First-principles data

## Mg4GeSiO8 [F-43m]
rigid-ion Morse (force field) results
G_H: 89.30 GPa
VRH Young's modulus: 228.8 GPa
C11: 272.2 GPa
C12: 125.4 GPa
C44: 101.8 GPa
Poisson's ratio (Voigt–Reuss–Hill average): 0.281

## MgCaSi [P4/nmm, no. 129], on the lattice of BaMgSi
DFT (PBEsol) results
G_H: 21.52 GPa
VRH Young's modulus: 48.48 GPa
C11: 62.67 GPa
C12: -1.67 GPa
C13: 10.48 GPa
C33: 33.91 GPa

## SnPtTh [F-43m, no. 216]
SevenNet-l3i5 (machine-learned potential) results
G_H: 24.72 GPa
VRH Young's modulus: 68.45 GPa
C11: 141.3 GPa
C12: 77.83 GPa
C44: 20.89 GPa
Poisson's ratio (Voigt–Reuss–Hill average): 0.385

## Al3GaIn2Sb6 [Cm, no. 8]
PET-MAD-S 1.6 (machine-learned potential) results
G_H: 25.52 GPa
VRH Young's modulus: 65.03 GPa

## ZnCdC2S6 [R-3, no. 148]
PET-OMat-S (machine-learned potential) results
G_H: 15.49 GPa
VRH Young's modulus: 42.18 GPa
C11: 94.55 GPa
C12: 48.40 GPa
C13: 34.59 GPa
C33: 55.75 GPa

## V2TiHfN4 [P2/m, no. 10]
GFN1-xTB (tight binding) results
remark: doubtful: it relaxed to a cell whose proportions differ from the given one's by over 8%
G_H: 101.2 GPa
VRH Young's modulus: 261.1 GPa
Poisson's ratio (Voigt–Reuss–Hill average): 0.290
longitudinal wave velocity of the polycrystalline aggregate: 6.067 km s⁻¹
aggregate shear-wave velocity V_S: 3.299 km s⁻¹
θ_D from the mean sound velocity: 535.2 K

## Ge4S7Se [R3m]
SevenNet-l3i5 (machine-learned potential) results
G_H: 24.10 GPa
VRH Young's modulus: 61.41 GPa
C11: 82.11 GPa
C12: 26.87 GPa
C13: 23.52 GPa
C33: 95.68 GPa

## alpha-Fe
MEAM (force field) results
G_H: 86.81 GPa
VRH Young's modulus: 223.2 GPa
C11: 243.2 GPa
C12: 138.6 GPa
C44: 121.9 GPa
lab value: shear modulus = 78 GPa (polycrystal, 300 K), Young's modulus = 210 GPa (99% Fe), C11 = 241 GPa (α, 298 K), C12 = 135 GPa (bcc), C44 = 118 GPa (cubic, single crystal, 298 K, adiabatic)

## 2H-SiGe
DFT (PBE) results
G_H: 55.01 GPa
VRH Young's modulus: 132.5 GPa
energy relative to the Pmna phase: 25.81 meV/atom

## AgNO3 [R-3c, no. 167], on the lattice of NaNO3
MACE-MPA-0 (machine-learned potential) results
G_H: 6.30 GPa
VRH Young's modulus: 17.76 GPa
C11: 62.21 GPa
C12: 47.56 GPa
C13: 35.51 GPa
C33: 27.33 GPa

## Cr2WB3 [C2/m, no. 12]
SevenNet-0 (machine-learned potential) results
G_H: 87.88 GPa
VRH Young's modulus: 241.3 GPa
energy relative to the Amm2 ordering: 7.970 meV/atom

## rock-salt SnTe [Fm-3m]
DFT (r2SCAN) results
G_H: 30.65 GPa
VRH Young's modulus: 74.63 GPa
C11: 126.6 GPa
C12: 2.71 GPa
C44: 18.34 GPa
Poisson's ratio (Voigt–Reuss–Hill average): 0.217
lab value: shear modulus = 20.8 GPa (isotropic average of measured elastic constants), Young's modulus = 51.2 GPa (ultrasonic pulse echo), C11 = 112.5 GPa (298 K), C12 = 2.1 GPa (298 K), C44 = 9.7 GPa (single crystal), Poisson's ratio = 0.267 (isotropic average of measured elastic constants)